2H-LiNbS2 in #194 was studied in r2SCAN+rVV10, where its net magnetization equals 0.00 μB/atom.
Ag16Cu8SbO4(PO4)7 in #1 was studied in hybrid DFT (HSE06), where its calculated band-gap energy (incl. SOC) equals 1.37 eV.
Mg25Al2O28 in #166 was studied in DFT (r2SCAN), where its modulus of rigidity (G) equals 119 GPa and its Young's modulus equals 288 GPa.
Within r2SCAN+U+rVV10, NaCu3O4 in #223 is found to have a volume of 9.9 A^3/atom.
Within DFT (r2SCAN), Fe4GeSiB2 in #140 is found to have a net magnetization of 0.00 μB/atom.
Within DFT (r2SCAN), the (112) surface of SmPt2Ge2 in P4/nmm is found to have a specific surface energy of 1.05 J/m2.
Within DFT (PBEsol), Nb5Ga2C4 in #194 is found to have a net magnetization of 0.00 μB/atom.
Within DFT (r2SCAN), Sr10As2S7(10-1) in #14 is found to have an ionisation energy of 3.35 eV.
Within r2SCAN+rVV10, Ba3ThS7 in #44 is found to have a net magnetization of 0.00 μB/atom.
Within hybrid DFT (HSE06), diarsenic pentoxide in #15 is found to have a volume of 11.5 A^3/atom. Experimentally, As2O5 (P212121) has a volume of 12.07 Å³/atom (diffraction).
Within DFT (r2SCAN), ZnAl2SiN4 in #7 is found to have a crystallographic density Dx of 4.08 g/cm3, an energy relative to competing phases of 19 meV per atom and a cohesive energy of the solid of 5.35 eV/atom.
Rh3In5SiTe(110) in #42 was studied in DFT (PBEsol), where its specific surface energy equals 1.10 J/m2.
Within DFT (r2SCAN), Hg3CrO5 in P3 is found to have a bulk modulus B0 of 45 GPa.
LuHfTaO6 in P212121 was studied in hybrid DFT (HSE06) (remark: without LO-TO splitting), where its maximum zone-center phonon frequency (no LO-TO splitting) equals 857 1/cm.
Pb2TiO6 in Pbcn was studied in r2SCAN+rVV10, where its net magnetization equals 0.00 μB/atom.
Within DFT (r2SCAN), the (100) surface of ScZrCo2Si2 in P21/m is found to have a specific surface energy of 2.06 J/m2.